Calculated properties

## tetragonal magnesium platinum phosphide MgPt5P (P4/mmm)
r²SCAN results
phonon-limited basal-plane resistivity at room temperature: 14.81 micro-ohm cm
e-ph resistivity at room temperature (I ∥ c): 15.01 micro-ohm cm
electron-phonon interaction constant lambda: 0.257
electronic mean free path at room temperature: 12.55 nm

## tetragonal Au5SiSb (P4/mmm)
r²SCAN results
phonon-limited basal-plane resistivity at room temperature: 20.91 micro-ohm cm
e-ph resistivity at room temperature (I ∥ c): 51.30 micro-ohm cm
electron-phonon interaction constant lambda: 0.612
electronic mean free path at room temperature: 6.419 nm

## tetragonal calcium ruthenium nickel germanide Ca2RuNiGe2 (P-4m2)
r²SCAN results
phonon-limited basal-plane resistivity at room temperature: 33.62 micro-ohm cm
e-ph resistivity at room temperature (I ∥ c): 37.22 micro-ohm cm
electron-phonon interaction constant lambda: 0.320
electronic mean free path at room temperature: 5.642 nm

## hexagonal intermetallic ScZrNi4Ga2 (P-6m2), on the lattice of LaZrNi4Ga2
r²SCAN results
phonon-limited basal-plane resistivity at room temperature: 25.76 micro-ohm cm
e-ph resistivity at room temperature (I ∥ c): 91.78 micro-ohm cm
electron-phonon interaction constant lambda: 0.494
electronic mean free path at room temperature: 3.965 nm

## trigonal tantalum hafnium molybdenum phosphide Ta2HfMoP4 (P3m1), on the lattice of Ta2NbMoP4
r²SCAN results
phonon-limited basal-plane resistivity at room temperature: 35.35 micro-ohm cm
e-ph resistivity at room temperature (I ∥ c): 90.09 micro-ohm cm
electron-phonon interaction constant lambda: 0.196
electronic mean free path at room temperature: 9.407 nm

## tetragonal intermetallic AuPt3 (I4/mmm)
r²SCAN results
phonon-limited basal-plane resistivity at room temperature: 13.71 micro-ohm cm
e-ph resistivity at room temperature (I ∥ c): 18.68 micro-ohm cm
electron-phonon interaction constant lambda: 0.558
electronic mean free path at room temperature: 7.029 nm

## tetragonal scandium silver silicide ScAg5Si (P4/mmm)
r²SCAN results
phonon-limited basal-plane resistivity at room temperature: 21.71 micro-ohm cm
e-ph resistivity at room temperature (I ∥ c): 24.98 micro-ohm cm
electron-phonon interaction constant lambda: 0.524
electronic mean free path at room temperature: 5.500 nm

## tetragonal ordered LaCuGe0.5Si0.5 (P4mm), on the lattice of La2Ru2GeSi
GGA-PBEsol results
phonon-limited basal-plane resistivity at room temperature: 45.48 micro-ohm cm
e-ph resistivity at room temperature (I ∥ c): 179.5 micro-ohm cm
electron-phonon interaction constant lambda: 0.281
electronic mean free path at room temperature: 6.176 nm

## tetragonal intermetallic LaCuIn3 (I4mm)
r²SCAN results
phonon-limited basal-plane resistivity at room temperature: 17.80 micro-ohm cm
e-ph resistivity at room temperature (I ∥ c): 33.98 micro-ohm cm
electron-phonon interaction constant lambda: 0.354
electronic mean free path at room temperature: 10.59 nm

## hexagonal intermetallic PtZn2Al (P6_3/mmc)
r²SCAN results
phonon-limited basal-plane resistivity at room temperature: 7.446 micro-ohm cm
e-ph resistivity at room temperature (I ∥ c): 17.64 micro-ohm cm
electron-phonon interaction constant lambda: 0.314
electronic mean free path at room temperature: 15.44 nm

## tetragonal intermetallic Ca4AuGa (P4/mmm), on the lattice of Sr4AuGa
r²SCAN results
phonon-limited basal-plane resistivity at room temperature: 33.23 micro-ohm cm
e-ph resistivity at room temperature (I ∥ c): 37.35 micro-ohm cm
electron-phonon interaction constant lambda: 0.342
electronic mean free path at room temperature: 7.794 nm

## hexagonal ordered V2Ga0.5Al0.5N (P-6m2)
r²SCAN results
phonon-limited basal-plane resistivity at room temperature: 23.14 micro-ohm cm
e-ph resistivity at room temperature (I ∥ c): 62.59 micro-ohm cm
electron-phonon interaction constant lambda: 0.520
electronic mean free path at room temperature: 4.230 nm

## hexagonal intermetallic LaPd2Ga3 (P6/mmm), on the lattice of LaCu2Ga3
r²SCAN results
phonon-limited basal-plane resistivity at room temperature: 18.91 micro-ohm cm
e-ph resistivity at room temperature (I ∥ c): 18.50 micro-ohm cm
electron-phonon interaction constant lambda: 0.584
electronic mean free path at room temperature: 6.562 nm

## AlB2-type YB2 (P6/mmm)
r²SCAN results
phonon-limited basal-plane resistivity at room temperature: 14.02 micro-ohm cm
e-ph resistivity at room temperature (I ∥ c): 15.45 micro-ohm cm
electron-phonon interaction constant lambda: 0.410
electronic mean free path at room temperature: 9.742 nm
expt.: resistivity 39 μΩ cm (single crystal, in the basal plane, 293 K), resistivity 39 μΩ cm (300 K)

## IrPt (I41/amd)
r²SCAN results
phonon-limited basal-plane resistivity at room temperature: 6.641 micro-ohm cm
e-ph resistivity at room temperature (I ∥ c): 13.76 micro-ohm cm
electron-phonon interaction constant lambda: 0.362
electronic mean free path at room temperature: 7.971 nm

## Sc2TeSe (P-6m2), +3% uniaxial strain along [0001]
GGA-PBEsol results
phonon-limited basal-plane resistivity at room temperature: 50.11 micro-ohm cm
e-ph resistivity at room temperature (I ∥ c): 41.32 micro-ohm cm
electron-phonon interaction constant lambda: 0.360
electronic mean free path at room temperature: 4.235 nm

## trigonal tantalum vanadium carbide TaVC (P31m)
r²SCAN results
phonon-limited basal-plane resistivity at room temperature: 38.88 micro-ohm cm
e-ph resistivity at room temperature (I ∥ c): 29.59 micro-ohm cm
electron-phonon interaction constant lambda: 0.275
electronic mean free path at room temperature: 5.932 nm

## trigonal niobium tungsten molybdenum carbide NbW3Mo2C3 (P3m1)
r²SCAN results
phonon-limited basal-plane resistivity at room temperature: 18.04 micro-ohm cm
e-ph resistivity at room temperature (I ∥ c): 13.81 micro-ohm cm
electron-phonon interaction constant lambda: 0.459
electronic mean free path at room temperature: 6.615 nm

## rhombohedral intermetallic PtRh (R-3m)
r²SCAN results
phonon-limited basal-plane resistivity at room temperature: 8.550 micro-ohm cm
e-ph resistivity at room temperature (I ∥ c): 7.197 micro-ohm cm
electron-phonon interaction constant lambda: 0.512
electronic mean free path at room temperature: 5.275 nm

## hexagonal zirconium copper phosphide Zr6CuP2 (P-62m)
r²SCAN results
phonon-limited basal-plane resistivity at room temperature: 112.7 micro-ohm cm
e-ph resistivity at room temperature (I ∥ c): 44.63 micro-ohm cm
electron-phonon interaction constant lambda: 0.639
electronic mean free path at room temperature: 2.411 nm

## hexagonal intermetallic CuTiSn (P6_3mc)
r²SCAN results
phonon-limited basal-plane resistivity at room temperature: 110.7 micro-ohm cm
e-ph resistivity at room temperature (I ∥ c): 20.79 micro-ohm cm
electron-phonon interaction constant lambda: 0.251
electronic mean free path at room temperature: 5.776 nm

## Hf2GaAl3 (R-3m)
r²SCAN results
remark: doubtful
phonon-limited basal-plane resistivity at room temperature: 29.73 micro-ohm cm
e-ph resistivity at room temperature (I ∥ c): 25.06 micro-ohm cm
electron-phonon interaction constant lambda: 0.117
electronic mean free path at room temperature: 17.53 nm

## rhombohedral intermetallic Ba2CuAg (R3m)
r²SCAN results
phonon-limited basal-plane resistivity at room temperature: 29.47 micro-ohm cm
e-ph resistivity at room temperature (I ∥ c): 29.29 micro-ohm cm
electron-phonon interaction constant lambda: 0.160
electronic mean free path at room temperature: 13.04 nm

## tetragonal intermetallic CaZr2Pd2 (I4/mmm)
r²SCAN results
phonon-limited basal-plane resistivity at room temperature: 25.67 micro-ohm cm
e-ph resistivity at room temperature (I ∥ c): 26.04 micro-ohm cm
electron-phonon interaction constant lambda: 0.193
electronic mean free path at room temperature: 11.26 nm